Computed values

With DFT (PBE), we obtain for La2LuO6Sc (P3m1) (remark: doubtful: the cell and its end members may not have kept one structure) an energy of mixing from LaLuO3 and LaScO3 in the P3m1 structure of 4.491 meV/atom.

Calculations on a two-dimensional (2D) nanosheet of AlGa4In7Se10Te2 with DFT (PBEsol) yield a mean distance to the nearest neighbour of 2.548 Å, a height between the outermost atoms of 5.404 Å, a lattice constant a of 7.875 Å, a lattice constant b of 10.40 Å, a mean distance from In to its 4 nearest neighbours of 2.668 Å and a mean distance from Al to its 4 nearest neighbours of 2.548 Å.

Calculations on the neutral Mn_Co defect in Heusler Co2GaMn (Fm-3m) (simulation box of 32 atoms) with DFT (PBEsol) (remark: doubtful) yield a density of states within about 0.4 eV of the Fermi level of 0.626 states/eV per atom, a spin polarisation near the Fermi level of 56.81 %, a net spin moment of the cell of 30.64 μB and a largest spin moment on one atom of 2.598 μB.

With DFT (PBE), we obtain for the P_Se defect in naumannite (Ag2Se) (1 of 8 replaced) a substitution energy of 0.98 eV.

Calculations on a two-dimensional (2D) nanosheet of 3R-GaSe (thickness of 3 layers) with HSE06@PBE yield a calculated smallest direct gap of 1.979 eV. In the lab, GaSe (R3m) shows a band gap of 3.5 eV (film, doped, 1 layer, 77 K, Scanning tunnelling spectroscopy).

With DFT (PBEsol), we obtain for the Cu_Mg defect in H3Mg3N (Pm-3m) (1 of 12 replaced) a lattice constant a of 4.165 Å, a mean distance from the doped site to its 6 nearest neighbours of 2.029 Å and a change in volume per atom of -1.729 %.

Calculations on a two-dimensional (2D) nanosheet of Bi3SbSe2Te4 with HSE06@PBE (remark: doubtful) yield an ionization energy of 5.91 eV.

With HSE06@PBE, we obtain for the (11-20) surface of CsRbH2 (R-3m) (6.6 Å film) a calculated band gap of 2.73 eV.

Calculations on Ga3Al2As5 (R3m) with PBE+D3(BJ) (remark: doubtful: it includes the strain energy of another functional's geometry) yield a formation energy of -0.37 eV/atom.

With DFT (PBEsol), we obtain for Ti substituting for Nb in TaNbC2 (P-6m2) (1 in 8) a substitution energy of -0.55 eV.

With DFT (LDA), we obtain for the (100) surface plane of GePt2Si (Pmn2_1) (t_film = 7.3 Å) (remark: doubtful: it includes the strain energy of another functional's geometry) a surface energy of 1.63 J/m2.

Calculations on a two-dimensional (2D) nanosheet of HfSe6TaZr (P312) (thickness of 2 layers) with PBE+D3(BJ) yield a density of states within about 0.2 eV of the Fermi level of 0.384 states/eV per atom.

With DFT (LDA), we obtain for the P_S defect (next to 3 Sn) in MoS8Sn3 (R-3m) (1 of 16 replaced) (remark: doubtful: it includes the strain energy of another functional's geometry) a substitution energy of 1.56 eV.

Calculations on the C_N defect (site 4 of 8) in GeN4Si2 (Pm) (1 of 16 replaced) with PBE+D3(BJ) (remark: doubtful: it includes the strain energy of another functional's geometry) yield a substitution energy of 3.42 eV.

Calculations on the (110) surface plane of MgTi (Pm-3m) (t_film = 9.4 Å) with DFT (PBEsol) yield a work function of 3.65 eV.

Calculations on K4SSe5 (Cm) with DFT (PBEsol) yield a volume of 29.0 Å³/atom.

With DFT (PBEsol), we obtain for diamond cubic Sn a density of states within about 0.4 eV of the Fermi level of 0.088 states/eV per atom and a highest zone-centre vibration of the computed cell of 182.6 cm⁻¹.

Calculations on the (010) surface plane of Ge3SeSn2Te4 (Cm) (t_film = 8.5 Å) with PET-OMAD-S (machine-learned potential) yield a surface energy of 0.29 J/m2.

Calculations on Zn substituting for Al (site 1 of 2) in Al2B3N5 (Cm) (1 in 6) with SevenNet-l3i5+D3(BJ) (machine-learned potential) yield a substitution energy of 3.02 eV.

Calculations on the (100) surface plane of O2Zr (P4_2/nmc) (t_film = 5.4 Å) with DFT (PBE) yield an ionization energy of 4.71 eV.

With DFT (PBEsol), we obtain for the (110) surface of BaGe5 (Imma) (4.2 Å film) a surface energy of 0.50 J/m2.

Calculations on the Fe_Ga defect in GaInP2 (Pmn2_1) (1 of 8 replaced) with DFT (PBEsol) (remark: doubtful: the moment doesn't fit the electron count, so bands are partly filled on this k-mesh) yield a net spin moment of the cell of 3.889 μB and a largest spin moment on one atom of 2.690 μB.

With DFT (PBEsol), we obtain for the (010) surface plane of PdSSe (Pca2_1) (t_film = 11.4 Å) a surface energy of 0.85 J/m2.

Calculations on the Bi_Se defect (site 2 of 4) in Cd2SSe (Pm) (1 of 8 replaced) with DFT (r2SCAN) (remark: doubtful: it includes the strain energy of another functional's geometry) yield a substitution energy of 2.85 eV.

With DFT (PBEsol), we obtain for the (11-20) surface plane of Cd3S2Se2Zn (R3m) (t_film = 4.1 Å) a calculated smallest direct gap of 2.130 eV.

Calculations on the (110) surface of AgCuNiSn (F-43m) (8.9 Å film) with DFT (LDA) yield a work function of 4.72 eV.

With DFT (PBE), we obtain for Pb6S5Se (C2/m) a mean electron effective mass of 0.16 m_e.

With DFT (LDA), we obtain for the P_Sb defect in Al4As3Sb (P-43m) (1 of 4 replaced) (remark: doubtful: it includes the strain energy of another functional's geometry) a substitution energy of -1.10 eV.

Calculations on Ge2NbSi6Ti2Zr (C222) with DFT (PBEsol) yield a mean distance from Zr to its 10 nearest neighbours of 2.758 Å.

With DFT (PBEsol), we obtain for Co2FeNi4Pt (P-4m2) a density of states within about 0.4 eV of the Fermi level of 1.128 states/eV per atom, a spin polarisation near the Fermi level of -52.51 % and a largest spin moment on one atom of 2.681 μB.

Calculations on the neutral V_Al defect in AlGaO3 (R32) (supercell size: 40 atoms, reference: pure elements) with PBEsol+D3 (remark: doubtful: it includes the strain energy of another functional's geometry) yield a formation energy of 12.44 eV.

With r2SCAN+D3(BJ)-ATM, we obtain for a neutral As vacancy (site 4 of 5) in In6PAs5 (P3m1) (36-atom cell) (remark: doubtful: the moment doesn't fit the electron count, so bands are partly filled on this k-mesh) a net spin moment of the cell of 0.875 μB and a largest spin moment on one atom of 0.065 μB.